With HSE06 hybrid DFT, we obtain for orthorhombic F$_6$MgSn$_2$ (space group Pnnm) a calculated band gap of 4.98 eV.

Calculations on SrTaO2N (space group P4/mbm) with DD-r²SCANH with spin-orbit coupling yield a calculated band gap of 1.70 eV. Experiment gives SrTaO2N (alloy, I4/mcm) a band gap of 2.11 eV.

Calculations on trigonal diyttrium dioxide sulfide with r²SCAN+rVV10 yield a calculated band gap of 3.39 eV. Experimentally, Y2O2S (P-3m1) has a band gap of 4.6 eV.

With r²SCANh, we obtain for monoclinic BrCdO$_2$Tl (space group P2$_1$/m) a calculated band gap of 0.91 eV.

Calculations on hexagonal disodium peroxide (Na$_2$O$_2$) (space group P$\bar{6}$2m) (start: r²SCAN) with GW (G0W0 from r²SCAN) yield a calculated band gap of 5.99 eV.

With HSE06 hybrid DFT, we obtain for monoclinic ClCuSeTe (space group P2$_1$/c) a calculated band gap of 1.08 eV.

Calculations on PdTa2S5 (space group C2/m) with r²SCAN+rVV10 yield a calculated band gap of 0.00 eV.

With r²SCAN+U, we obtain for Tl2VF5 (space group P4/mmm) a calculated band gap of 1.98 eV.

With rev-vdW-DF2, we obtain for cubic antiperovskite potassium auride oxide a calculated band gap of 0.47 eV.

With DFT (PBE), we obtain for Sc3IrAl3Si2 (space group P-62m) a calculated band gap of 0.00 eV.

With an optimally tuned hybrid with spin-orbit coupling, we obtain for orthorhombic F$_3$Ge$_2$Li$_7$O$_6$ (space group Cmc2$_1$) a calculated band gap of 8.64 eV.

Calculations on KLi2MnS4 (space group I-42m) with DFT (PBE) yield a calculated band gap of 0.97 eV.

Calculations on monoclinic AuO$_3$P (space group Cc) with HSE06 hybrid DFT yield a calculated band gap of 3.48 eV.

With DD-r²SCANH with spin-orbit coupling, we obtain for orthorhombic bismuth orthoniobate (BiNbO$_4$) (space group Pnna) a calculated band gap of 4.62 eV. As measured, it has an optical gap of 3.08 eV (at an unstated temperature, by diffuse reflectance, on a polycrystal).

Calculations on orthorhombic Cs$_2$NiO$_4$Tl (space group Aem2) with r²SCAN+U yield a calculated band gap of 1.51 eV.

Calculations on hexagonal IOTl$_3$ (space group P6$_3$/mmc) with HSE06 hybrid DFT yield a calculated band gap of 1.79 eV.

With HSE06 hybrid DFT, we obtain for monoclinic Al$_2$BeP$_4$Si (space group Pc) a calculated band gap of 2.09 eV.

Calculations on orthorhombic Cl$_6$Sn$_2$Sr (space group Amm2) with r²SCAN+rVV10 yield a calculated band gap of 3.41 eV.

With DFT (PBE), we obtain for monoclinic B$_2$F$_7$Na (space group P2$_1$/m) a calculated band gap of 7.89 eV.

Calculations on monoclinic AuBr$_6$CuRb$_2$ (space group C2/m) with HSEsol yield a calculated band gap of 1.32 eV.

With HSE06 hybrid DFT, we obtain for hexagonal PaRbSe$_3$ (space group P6$_3$/mmc) a calculated band gap of 1.28 eV.

With r2SCAN meta-GGA, we obtain for Ca6Bi2O9 (space group P2) a calculated band gap of 2.61 eV.

Calculations on rhombohedral F$_6$GeZr (space group R3) with HSE06 hybrid DFT yield a calculated band gap of 6.27 eV.

Calculations on tetragonal Cl$_4$MgRa (space group I4$_1$/a) with HSE06 hybrid DFT yield a calculated band gap of 6.51 eV.

With HSE06 hybrid DFT, we obtain for cubic F$_6$Rb$_3$Tm (space group Fm$\bar{3}$m) (remark: 4f levels left out) a calculated band gap of 7.95 eV.

With r²SCAN+U, we obtain for monoclinic F$_{10}$Fe$_3$Ni$_2$ (space group C2/m) a calculated band gap of 2.45 eV.

With HSEsol, we obtain for orthorhombic BiCl$_2$Sb$_3$ (space group Pnma) a calculated band gap of 0.91 eV.

Calculations on hexagonal bismuth tellurium chloride (BiTeCl) (space group P6$_3$mc) with HSE06 hybrid DFT yield a calculated band gap of 1.81 eV. When it is measured, the band gap is 0.77 eV (an absorption edge that doping may raise slightly, at 5 K, by infrared transmission, on thin flakes).

Calculations on cubic Ga$_2$Mn$_2$O$_7$ (space group Fd$\bar{3}$m) with r2SCAN meta-GGA yield a calculated band gap of 0.89 eV.

Calculations on monoclinic B$_2$CrF$_2$O$_3$ (space group C2/m) with HSE06 hybrid DFT yield a calculated band gap of 3.27 eV.

Calculations on tetragonal BiKO$_4$Pd$_2$ (space group P4/mmm) with HSE06 hybrid DFT yield a calculated band gap of 0.31 eV.

Calculations on CaCu2GeSe4 (space group I-42m) with DFT (PBE) yield a calculated band gap of 0.46 eV.